First-principles data

We ran GFN1-xTB (tight binding) on c-BAs (-3% biaxial strain in the (001) plane) and found that its volume is 12.5 Å³ per atom. Measurements on unstrained BAs (F-43m) find a volume of 13.63 Å³/atom (diffraction).
We ran r²SCAN on ZnO (+1.5% biaxial strain in the (0001) plane) and found that its volume is 11.9 Å³ per atom. In the lab, unstrained ZnO (P63mc) shows a volume of 11.90 Å³/atom (293 K, diffraction).
We ran LDA on Ga4AsP3 (P-43m) and found that its volume is 20.6 Å³ per atom.
We ran PET-MAD-S 1.6 (machine-learned potential) on antifluorite Li2S (Fm-3m) (+3% biaxial strain in the (110) plane) and found that its volume is 16.1 Å³ per atom. In experiments on unstrained Li2S (Fm-3m), the volume is 15.62 Å³/atom (diffraction).